1. ilmenite-type manganese metagermanate in R-3, at 15 GPa: r2SCAN hole mass (harmonic mean over directions) 2.600 m_e, largest spin moment on one atom 4.474 μB [expt.: MnGeO3 (R-3) at ambient pressure: ordered moment = 4.6 μB (for Mn, 4.2 K, time-of-flight neutron powder diffraction)]
2. BaCdAs2O7 in P-1, +3% biaxial strain in the (001) plane: PBEsol energy relative to the unstrained cell 8.966 meV/atom, mean in-plane stress, positive in tension 3.184 GPa
3. ordered Ba0.5Sr0.5TiO3 in I4mm: r2SCAN calculated band gap 2.27 eV [expt.: Ba0.5Sr0.5TiO3 (alloy, Pm-3m): optical gap = 3.2 eV (film, spin-coated at 8000 rpm on Si(100), annealed 850 C, reflectance Tauc plot)]
4. Fe2Co5Ni in P4/mmm, +1% uniaxial strain along [001]: EAM (force field) volume 11.2 Å³ per atom
5. HfSnO4 in P21/m, +0.5% biaxial strain in the (010) plane: PBEsol energy relative to the unstrained cell 0.371 meV/atom, mean in-plane stress, positive in tension 1.312 GPa
6. Nb3MoN4 in Pmm2, +4.5% uniaxial strain along [010]: PET-OMat-S (machine-learned potential) energy relative to the unstrained cell 36.12 meV/atom, uniaxial stress, positive in tension 23.67 GPa
7. ordered CdS0.25Se0.5Te0.25 in P3m1, -1.5% biaxial strain in the (0001) plane: PET-OMat-S (machine-learned potential) volume 29.9 Å³ per atom
8. Sr2PbTiO6 in P4/mmm: MACE-MPA-0 (machine-learned potential) formation energy -2.49 eV per atom
9. Zr2SiN4 in Cc: SevenNet-0 (machine-learned potential) volume 12.3 Å³ per atom
10. ordered InAs0.5Sb0.5 in Cm: PBE volume 33.0 Å³ per atom
11. cuprous oxide (Cu2O) in Pn-3m, +0.8% biaxial strain in the (110) plane: PBE calculated smallest direct gap 0.436 eV [expt.: unstrained Cu2O (cuprite, Pn-3m): band gap = 2.17 eV]
12. BiSbSe3 in R3m, at 8 GPa: PBEsol volume 23.1 Å³ per atom
13. NaCuGaS3 in Imm2: MACE-MPA-0 (machine-learned potential) (remark: without LO-TO splitting) highest zone-center phonon frequency 359 cm⁻¹
14. GeScSbSe2Te2 in I-4m2, +1.2% uniaxial strain along [001]: r2SCAN volume 28.3 Å³ per atom
15. NaI in Fm-3m, +0.8% biaxial strain in the (110) plane: LDA energy relative to the unstrained cell 0.477 meV/atom, mean in-plane stress, positive in tension 0.299 GPa
16. PbCaCu2Se4 in P4/mmm: PBE formation energy -0.55 eV per atom
17. MoCo2Al in Fm-3m, -1.5% uniaxial strain along [001]: PBE density of states within about 0.2 eV of the Fermi level 0.878 states/eV per atom, mean Fermi velocity 2.446 10⁵ m/s, spin polarisation near the Fermi level 25.75 %, largest spin moment on one atom 1.136 μB
18. TiCoCuAl in P4mm, +0.8% biaxial strain in the (001) plane: PBEsol strain normal to the (001) plane -0.923 %
19. AgAu2In in F-43m: PBEsol (remark: without LO-TO splitting) highest zone-center phonon frequency 135 cm⁻¹
20. TiSi2O6 in C222, at 3 GPa: r2SCAN calculated band gap 4.83 eV
21. MgCdSn2O6 in R3, +1% uniaxial strain along [1-100]: PBEsol volume 12.2 Å³ per atom
22. Cs4CdNi3F12 in R-3m: PBEsol formation energy -2.21 eV per atom
23. HfWN in Cm: SCAN (remark: doubtful: it includes the strain energy of another functional's geometry) formation energy -0.84 eV per atom
24. indium monosulfide (InS), 2D slab, +6% biaxial strain in its plane: HSE06@PBE calculated band gap 1.63 eV